ilmenite-type CaSnO3, uniaxially strained by -1% along [11-20]
functional: CAM-B3LYP
atomic volume: 13.3 Å³ per atom
experiment: unstrained CaSnO3 (R-3): volume = 13.29 Å³/atom (diffraction)